Computed values

Compound & Space group & System & Theory & Remark & Result & experimental value \\
\hline
Ba5Nb4O15 & P-3m1 & on the r2SCAN+rVV10 structure & DFT (r2SCAN) & of the electrons alone, at long wavelengths & optical refractive index 2.16; birefringence 0.129 & - \\
braunite (Mn$_{7}$SiO$_{12}$) & - & - & B3LYP & - & average volume per atom 11 Å3/atom & volume = 10.38 Å³/atom (diffraction) \\
IrGe & Pnma & - & DFT (LDA) & - & average volume per atom 15 Å3/atom & volume = 15.37 Å³/atom (diffraction) \\
hexagonal LaBr$_{3}$ & P6$_{3}$/m & - & optB86b-vdW & - & a-axis lattice constant 7.926 Å; unit-cell edge length c 4.504 Å & a = 7.97, c = 4.51 Å (Y(OH)3 type) \\
pyrite-type NiS$_{2}$ & Pa-3 & - & OFR2 & - & site-resolved spin magnetic moment of Ni 0.99 μ_B & ordered moment = 1.17 μB (for Ni) \\
Cs2SO4 & Pnma & - & revPBE+D3 & the highest polar mode's & TO phonon wavenumber at the Brillouin zone centre 1074 cm⁻¹ & - \\
intermetallic Mg$_{2}$Cu & Fddd & - & r2SCAN0 & - & E$_{form}$ -0.1 eV/atom & formation enthalpy = -28.65 kJ/mol (calorimetry) \\
A15 Mo$_{3}$Si & - & - & DFT (r2SCAN) & - & E$_{coh}$ 5.71 eV/atom & - \\
orthorhombic Ag$_{8}$SiS$_{6}$ & - & - & vdW-DF3-opt2 & it relaxed far from the starting structure & E$_{form}$ -0.2 eV/atom & - \\
SrGeO$_{3}$ & Pm-3m & - & BEEF-vdW & - & a-axis lattice constant 3.864 Å & - \\
barium strontium titanium oxide (Ba$_{3}$Sr$_{2}$Ti$_{5}$O$_{15}$) & C2/m & - & DFT (r2SCAN) & - & a-axis lattice constant 16.828 Å; unit-cell edge length b 5.615 Å; unit-cell edge length c 6.877 Å & - \\
spinel ZnGa2O4 & Fd-3m & - & B3LYP & - & effective isotropic shear modulus μ 87.4 GPa; Young's modulus (isotropic average) 226 GPa; isotropic transverse contraction ratio 0.294; C$_{11}$ 256 GPa; C$_{12}$ 147 GPa; C$_{13}$ 147 GPa & Young's modulus = 227 GPa (polycrystal) \\
gallium arsenide (GaAs) & - & - & hybrid DFT (HSE06) & of the electrons alone, at long wavelengths & optical refractive index 3.31; birefringence 0.000 & refractive index = 3.43 (single crystal, infrared) \\
calcite-type ZnCO$_{3}$ & - & - & optB88-vdW & - & C$_{33}$ 152 GPa; C$_{44}$ 41.9 GPa; C$_{66}$ 68.4 GPa & - \\
perovskite KMgF$_{3}$ & Pm-3m & - & r2SCAN-L & without LO-TO splitting & highest Γ-point phonon frequency 473 cm⁻¹ & highest zone-centre phonon = 456.7 cm⁻¹ (single crystal, infrared reflectivity at room temperature) \\
cadmium chloride (CdCl$_{2}$) & R-3m & - & AM05 & it relaxed far from the starting structure & a-axis lattice constant 3.846 Å; unit-cell edge length c 28.663 Å & a = 3.85, c = 17.46 Å (CdCl2 type) \\
γ′-Ni3Al & Pm-3m & - & DFT (r2SCAN) & - & E$_{form}$ -0.4 eV/atom & formation enthalpy = -150.8 kJ/mol (298 K) \\
potassium niobium oxide (K$_{4}$Nb$_{6}$O$_{17}$) & Pna2$_{1}$ & - & r2SCAN+D4 & the highest polar mode's & TO phonon wavenumber at the Brillouin zone centre 923 cm⁻¹ & - \\
rock-salt LaTe & - & - & r2SCAN+rVV10 & - & C$_{33}$ 155 GPa; C$_{44}$ 9.2 GPa; C$_{66}$ 9.2 GPa & - \\
ThO2 & Fm-3m & - & rev-vdW-DF2 & - & calculated band-gap energy 4.4 eV & band gap = 5.4 eV (fluorite (cubic), single crystal, spectroscopic ellipsometry) \\
wurtzite CdSe & - & - & rev-vdW-DF2 & without LO-TO splitting & highest Γ-point phonon frequency 179 cm⁻¹ & - \\
β-Ga2O3 & C2/m & - & DFT (r2SCAN) & of the electrons alone, at long wavelengths & birefringence 0.0305 & - \\
Mn3Ta2O8 & I41/a & - & PBE+U & in its own antiferromagnetic order & magnetic moment 0.0 μB per atom & - \\
β-NaFeO2-type LiGaS$_{2}$ & - & - & B3LYP & - & a-axis lattice constant 6.641 Å; unit-cell edge length b 7.944 Å; unit-cell edge length c 6.323 Å & a = 6.513, b = 7.863, c = 6.218 Å (orthorhombic Pna21, single crystal, X-ray diffraction, on the paper's own axes) \\